DFT results

formula & symmetry & case & experiment & theory & remark & result \\
\hline
FeSi4P4 & P1 & - & band gap 1.18 eV (powder, diffuse reflectance) & MGGAC & - & computed band gap 1.58 eV \\
Ga2PSb & P3m1 & (11-20) surface plane, 10.2 Å thick film & - & r2SCAN meta-GGA & - & ionization energy 4.97 eV \\
HfNiAs2 & Pnma & (001) surface plane, 13.0 Å thick film & - & SevenNet-0 (machine-learned potential) & - & surface energy 1.00 J/m² \\
PdNb2 & P4/nmm & substitutional silver impurity at the palladium site, 1/8 substitution & - & PET-OMAD-S (machine-learned potential) & - & substitution energy 0.98 eV \\
perovskite YGaO3 & Pnma & Sn substituting for Ga, 1 in 8 & - & N12 & doubtful: it includes the strain energy of another functional's geometry & substitution energy 3.24 eV \\
GdInO3 & P63cm & Mn substituting for In, 1 in 6 & - & DFT (PBEsol) & - & substitution energy -0.08 eV \\
Hg2BeTe3 & P1 & substitutional silver impurity at the mercury site (site 2 of 4), 1/8 substitution & - & mTASK & - & computed widest gap near the Fermi level 0.860 eV; computed gap between filled and empty levels 0.000 eV \\
SnCuScSe2Te & Cmcm & substitutional indium impurity at the tin site, 1/6 substitution & - & DFT (PBEsol) & - & substitution energy 0.02 eV \\
CrB-type NbB & - & substitutional magnesium impurity at the niobium site, 1/14 substitution & - & OFR2 & - & density of states within about 0.4 eV of the Fermi level 0.270 states/eV per atom \\
Ga4SnSb2Se & I-42m & Te substituting for Sb, 1 in 8 & - & DFT (PBEsol) & doubtful & substitution energy 0.03 eV \\
Cu3BaO4 & Pm-3n & - & - & DFT (PBEsol) & - & density of states within about 0.4 eV of the Fermi level 0.662 states/eV per atom \\
YSc2Pd4In & R-3m & (10-10) surface, 5.4 Å film & - & HSE06 hybrid DFT & - & computed band gap 0.00 eV \\
TlO4Br & Pnma & (001) surface, 3.8 Å film & - & DFT-LDA & - & electron affinity 4.62 eV \\
NiVBaP2 & I-4m2 & - & - & r2SCAN meta-GGA & - & volume 19.5 Å³ per atom \\
ZrWCoSi2 & I-4m2 & neutral Si vacancy, 25-atom cell & - & HSE06 hybrid DFT & - & density of states within about 0.4 eV of the Fermi level 0.428 states/eV per atom; spin polarisation near the Fermi level -6.70 %; net spin moment of the cell 9.195 μB; largest spin moment on one atom 1.763 μB \\
ReCs3O4 & I-42m & (100) surface plane, 6.7 Å thick film & - & DFT (PBEsol) & - & surface energy 0.23 J/m² \\
Ga4PdSc & P2_1/m & - & - & rMS-RPBEl & - & density of states within about 0.4 eV of the Fermi level 0.284 states/eV per atom \\
Ni2La2O5 & P4_2/m & (110) surface plane, 9.3 Å thick film & - & MACE-MPA-0 (machine-learned potential) & - & surface energy 1.00 J/m² \\
GaFe8 & I4/mmm & (110) surface plane, 11.9 Å thick film & - & DFT (PBEsol) & - & computed band gap 0.00 eV \\
NiFr2Cl6 & Fm-3m & (110) surface plane, 7.3 Å thick film & - & DFT (PBEsol) & - & electron affinity 5.68 eV \\
Pt3MgO6 & Cmmm & substitutional scandium impurity at the magnesium site, 1/4 substitution & - & AM05 & - & computed widest gap near the Fermi level 0.266 eV; computed gap between filled and empty levels 0.000 eV \\
Ga3In3Sc2N8 & Cm & neutral vacant scandium site (site 2 of 2), pure-element reservoirs, 32-atom supercell & - & r²SCAN+rVV10 & doubtful: it includes the strain energy of another functional's geometry & formation energy 9.70 eV \\
NiRb2F5 & P4/mmm & substitutional cesium impurity at the rubidium site, 1/8 substitution & - & r2SCAN meta-GGA & - & substitution energy 0.06 eV \\
Ba2CoN2 & I4/mmm & (001) surface, 12.7 Å film & - & DFT-LDA & - & density of states within about 0.2 eV of the Fermi level 0.572 states/eV per atom; spin polarisation near the Fermi level 82.11 %; largest spin moment on one atom 0.701 μB; magnetocrystalline anisotropy (positive for an easy axis) -0.017 meV/atom; magnetocrystalline anisotropy per area of the film (positive for an easy axis) -0.176 mJ/m²; orbital moment of the most magnetic element -0.003 μB \\
Pb2SeTe & P2/m & (110) surface plane, 11.5 Å thick film & - & HSE12 & - & ionization energy 5.11 eV \\
Al7P4Sb3 & R3 & neutral phosphorus-on-antimony antisite defect, pure-element reservoirs, 42-atom supercell & - & DFT (PBEsol) & - & formation energy -0.81 eV \\
NbAs2 & C2/m & substitutional bismuth impurity at the arsenic site (8-fold site), 1/24 substitution & - & DFT (PBEsol) & - & substitution energy 1.48 eV \\
Cu4AuCa & F-43m & neutral nitrogen interstitial, pure-element reservoirs, 24-atom supercell & - & SevenNet-l3i5 (machine-learned potential) & - & formation energy 1.34 eV \\
Cd3HgS4 & Amm2 & - & - & r2SCAN meta-GGA & - & bulk modulus 60 GPa \\
MoZr3Si2 & Pmc2_1 & - & - & HSE06 hybrid DFT & - & density of states within about 0.4 eV of the Fermi level 0.515 states/eV per atom \\
InMgSr4Ba2 & P4mm & - & - & r²SCAN+SOC & - & computed band gap 0.00 eV \\
GaIr4La2Si3 & C222 & substitutional calcium impurity at the lanthanum site, 1/6 substitution & - & MACE-MPA-0 (machine-learned potential) & - & substitution energy 0.65 eV \\